{"formula": "LaPd12Bi3", "sg": "P4/mmm", "xc": "r²SCAN", "states at the Fermi level per eV per atom of its element (La 5d)": 0.20, "states at the Fermi level per eV per atom of its element (La 4f)": 0.028, "states at the Fermi level per eV per atom of its element (Pd 4d)": 0.32, "states at the Fermi level per eV per atom of its element (Bi 6s)": 0.038, "states at the Fermi level per eV per atom of its element (Bi 6p)": 0.70}
{"formula": "TaV2O6", "sg": "P1", "xc": "r2SCAN+U", "elastic constant (C45) [GPa]": 8.8, "elastic constant (C46) [GPa]": -1.2, "elastic constant (C56) [GPa]": 10.4}
{"formula": "La6BiAs3P2", "sg": "C2/m", "xc": "r2SCAN+rVV10", "states at the Fermi level per eV per atom of its element (P 3p)": 0.016}
{"formula": "RaHgO2", "sg": "R-3m", "xc": "r2SCAN+rVV10", "field gradient Vzz (Ra) [×10²¹ V/m²]": 23.2, "field gradient's asymmetry (Ra)": 0.00, "field gradient Vzz (O) [×10²¹ V/m²]": 13.5, "field gradient's asymmetry (O)": 0.00, "quadrupole coupling size (O) [MHz]": 8.35, "highest NQR line (O) [MHz]": 2.51}
{"formula": "InSeF", "sg": "C2/m", "xc": "r2SCAN+rVV10", "mean electron mass [electron masses]": 0.25}
{"formula": "La2Cu3AlGe4", "sg": "P-4m2", "xc": "r²SCAN", "quadrupole coupling size (Al) [MHz]": 4.94, "highest NQR line (Al) [MHz]": 1.48}
{"formula": "MnInF4", "sg": "P-1", "xc": "r2SCAN+U", "elastic constant (C11) [GPa]": 152, "elastic constant (C12) [GPa]": 85.6, "elastic constant (C13) [GPa]": 69.1, "elastic constant (C22) [GPa]": 138, "elastic constant (C23) [GPa]": 77.4, "elastic constant (C33) [GPa]": 134}
{"formula": "Ag2Cr2SnS6", "sg": "C2/m", "xc": "r²SCAN", "sizes of spin moments (with spin-orbit coupling, Cr) [μB]": 2.72}
{"formula": "BaRhZn2Ge", "sg": "P4/mmm", "xc": "r²SCAN", "electrons per atom (filled shells, Ge 4s)": 1.6, "band centre from the Fermi level (filled shells, Ge 4s) [eV]": -8.83, "electrons per atom (filled shells, Ge 4p)": 3.4, "band centre from the Fermi level (filled shells, Ge 4p) [eV]": -2.81}
{"formula": "tantalum oxide nitride (TaON)", "sg": "C2/m", "xc": "r²SCAN", "bulk over shear modulus": 2.98, "longitudinal sound speed [km/s]": 6.32, "transverse sound speed [km/s]": 3.04, "mean sound speed [km/s]": 3.42, "Debye temperature [K]": 428, "minimum lattice thermal conductivity [W/(m K)]": 1.2}
{"formula": "C10H11ClN3O4P", "sg": "P-1", "xc": "r2SCAN+rVV10 shifted to the HSE06 gap", "onset of direct absorption at 1 per μm [eV]": 3.71, "calculated onset above band gap [eV]": 0.17, "onset of direct absorption at 10 per μm [eV]": 3.73, "direct absorption at 589 nm [per μm]": 0.00, "efficiency of an ideal solar cell 0.5 μm thick by direct absorption [%]": 0.5}
{"formula": "Ce3FeAlS7", "sg": "P63", "xc": "r²SCAN", "electron mass (along c) [m_e]": 3.1}
{"formula": "MgNiTi2O6", "sg": "R3", "xc": "r2SCAN+U", "bulk modulus [GPa]": 190}
{"formula": "Sr2MnHfSe5", "sg": "Cmc21", "xc": "r2SCAN+rVV10", "volume [Å³ per atom]": 25.8}
{"formula": "rock-salt PrN", "sg": "Fm-3m", "xc": "r²SCAN", "volume [Å³ per atom]": 17.7, "experiment": "volume 17.12 Å³/atom (diffraction)"}
{"formula": "Zr3Zn", "sg": "Pmma", "xc": "r²SCAN", "permittivity at 633 nm (ε1)": -3.8, "permittivity at 633 nm (ε2)": 22}